Computed values

ordered TaSe0.75S1.25 in Cm, No. 8, Cm-ordered, unlike-pair fraction 58% by PET-MAD-S 1.6 (machine-learned potential) (remark: doubtful: it includes the strain energy of another functional's geometry) => formation energy -1.09 eV per atom
BiIn2AgSe2 in I-4m2, No. 119 by HSE06 => volume 31.5 Å³ per atom
CuInTe2 in I-42d, -0.75% uniaxial strain along [001] by HSE06 => volume 30.5 Å³ per atom [measured: unstrained CuInTe2 (I-42d): volume 29.33 Å³/atom (diffraction)]
AmO2 in Fm-3m, No. 225 by r2SCAN-L (remark: doubtful) => density of states within about 0.2 eV of the Fermi level 0.786 states/eV per atom, mean Fermi velocity 2.225 10⁵ m/s, spin polarisation near the Fermi level 100 %